crystal; space group; case; experiment; functional; result
Pd4Ge; P-1; -; -; optPBE-vdW; electronic density of states near the Fermi level (within about 0.2 eV) 0.501 states/eV per atom
IrCo5; P-62m; -; -; MACE-MPA-0 (machine-learned potential); "shear modulus (VRH average) 102.9 GPa; E_VRH 265.7 GPa; single-crystal elastic constant C11 367.4 GPa; single-crystal elastic constant C12 156.1 GPa; single-crystal elastic constant C13 115.8 GPa; single-crystal elastic constant C33 400.6 GPa"
Zr6FeIn5; Immm; -; -; r²SCAN; E_f -0.33 eV per atom
PtRhNiAl3; P4mm; ε = +2.4% along [110], all other strain components zero; -; v2-sregTM; electronic density of states near the Fermi level (within about 0.2 eV) 0.389 states/eV per atom
HfTa2TiO8; P2/m; external pressure of 2.5 GPa; -; PBEsol+DMFT; computed band gap Eg 0.00 eV
CoCuAs; P4/nmm; -; -; HSE; net magnetization 0.54 μ_B/atom
Ta2O5; C2/m; -; Ta2O5 (Amm2): band gap 4.0 eV (powder, diffuse reflectance); GW (G0W0 from HSE06); computed Eg^dir 5.770 eV
β-Ga2Se3; Cc; -2% uniaxial strain along [001]; -; GGA-PBEsol; conduction-band effective mass 0.13 m0
C20H14MnO10; P-1; -; -; CAM-B3LYP; largest on-site spin moment 4.591 μB
Cd4S2SeTe; P3m1; ε = -3% along [0001], all other strain components zero; -; AM05; "E_strain 6.579 meV/atom; uniaxial stress σ (positive in tension) -2.453 GPa"
W; Im-3m; uniaxial strain ε = -0.5% along [110]; unstrained W (Im-3m): band gap 0 eV (a metal, no gap); HSEsol; computed band gap Eg 0.00 eV
Ni11Si5; Pm-3m; -; -; r²SCAN; E_f -0.37 eV per atom
Hf3TiS8; -; sheet, -3% biaxial strain in its plane; -; PET-OMat-S (machine-learned potential); "E_strain 20.97 meV/atom; mean in-plane 2D stress (positive = tensile) -3.162 N/m"
Ta3VMn4Co8; Pm-3m; +0.5% biaxial strain in the (111) plane; -; r²SCAN; net magnetization 1.50 μ_B/atom
Y2AgCd; P4/mmm; (001) plane strained biaxially by +3.6%; -; mBEEF; "electronic density of states near the Fermi level (within about 0.2 eV) 0.691 states/eV per atom; average Fermi velocity 4.404 10⁵ m/s; mean in-plane stress σ∥ (positive = tensile) 3.381 GPa"
Zr8FeCoZn2; I4/mmm; -; -; mBEEF; net magnetization 0.15 μ_B/atom